[rev-vdW-DF2] Sn3TiS8 (#10), sheet, 2 layers: cleavage energy = 0.31 J m-2
[TASK] ordered Sb2S0.5Te2.5 (#6), Bi atom occupying a Te lattice site (site 5 of 5), 20% Bi: calculated energy separation between the highest filled and lowest empty states = 0.000 eV
[DFT (r2SCAN)] (100) Ga2Zr2La surface (#139), 6.4 Å film: γ_surf = 1.51 J m-2
[r2SCAN+D3(BJ)] Mg9LaSc2 (C2/m), Zr substituting for Sc, 1 in 6: density of states within about 0.4 eV of the Fermi energy = 0.836 states/eV per atom
[r2SCAN+SOC] bismuth cuprate (Bi2CuO4) (#139), (100) surface, 7.8 Å film: E_vac − E_F = 5.10 eV; vs experiment: Bi2CuO4 (P4/ncc): work function 5.79 eV (film, UPS secondary-electron cutoff)
[PBEsol+DMFT] ZrTaCo4 (F-43m), Ir substituting for Co, 1 in 16: maximum dynamically screened moment of a d shell in the paramagnetic state = 0.303 μB, largest instantaneous d-shell moment m_inst = 1.508 μB
[hybrid DFT (HSE06)] CaCu2Ga3 (P6/mmm), neutral Ga-on-Cu antisite, 36-atom cell: density of states within about 0.4 eV of the Fermi energy = 0.202 states/eV per atom
[HISS] Fe4La4Si3Ge5 (#8): calculated band gap E_g = 0.00 eV
[DFT (PBEsol)] AuPd2Ca3 (#65), neutral C at an interstitial site, 24-atom cell, from the pure elements: defect formation energy = 2.00 eV
[MS-B86bl] iron diindium tetraselenide (FeIn2Se4) (#121), (101) surface, 15.4 Å film (remark: doubtful: it includes the strain energy of another functional's geometry): γ_surf = 0.33 J m-2
[TPSS] SnGe11 (#25): density of states within about 0.4 eV of the Fermi energy = 0.048 states/eV per atom
[hybrid DFT (HSE06)] (010) Hg2CdS3 surface (#9), 18.6 Å film: mean nearest-neighbour distance = 2.518 Å, slab thickness between the outermost nuclei = 17.04 Å, minimum distance between any two atoms = 2.465 Å
[DFT (r2SCAN)] PdGeS3, Au atom occupying a Pd lattice site in a sheet, 1 in 4 (remark: doubtful): E_vac − E_F = 5.13 eV
[DFT (PBEsol)] (11-20) AuYSi surface (#187), 8.5 Å film: density of states within about 0.2 eV of the Fermi energy = 0.685 states/eV per atom
[hybrid DFT (HSE06)] AlPt6Zr (#123): density of states within about 0.4 eV of the Fermi energy = 0.332 states/eV per atom
[DFT (r2SCAN)] TaSr3LiO6 (#167): length of lattice vector a = 9.811 Å, c-axis length = 11.18 Å
[DFT (r2SCAN)] post-perovskite calcium ruthenium trioxide: calculated density = 5.645 g/cm3, mean nearest-neighbour distance = 2.058 Å, length of lattice vector a = 3.153 Å, cell parameter along the b axis = 9.701 Å, c-axis length = 7.277 Å, average distance from Ru to its 6 nearest neighbors = 1.999 Å; vs experiment: a = 3.115, b = 9.827, c = 7.296 Å (powder XRD, on the paper's own axes)
[DFT (r2SCAN)] FeRh2Al3 (P4/mmm), (101) surface, 8.3 Å film: E_vac − E_F = 4.12 eV
[HSE06+D3] zirconium disulphide (ZrS2) (#166), sheet, 3 layers: valence band maximum below the vacuum level = 7.05 eV; vs experiment: ZrS2 (P-3m1): ionisation energy 6.9 eV (single crystal, (001) face, photoemission threshold)
[DFT (PBEsol)] UN2 (Fm-3m), As substituting for N, 1 in 32 (remark: doubtful): substitution energy = 4.76 eV
[SOGGA] (100) Al4Np surface (#74), 8.8 Å film (remark: not the ground state; doubtful: the run may have ended in a false, metastable or unconverged electronic or spin state): density of states within about 0.2 eV of the Fermi energy = 2.160 states/eV per atom, spin polarization near the Fermi level = 35.77 %
[HSE03+SOC] Al2MgSe4 (#166): effective mass of electrons = 0.20 m0
[vdW-DF2] Al8Cu2Ni3Rh3 (#123), neutral Ni-on-Cu antisite defect, 32-atom cell, from the pure elements (remark: doubtful: it includes the strain energy of another functional's geometry): defect formation energy = -1.09 eV
[PET-OMat-S (machine-learned potential)] CoMo4Nb5 (#123) (remark: without LO-TO splitting): highest-frequency Γ mode without LO–TO splitting = 249 cm^-1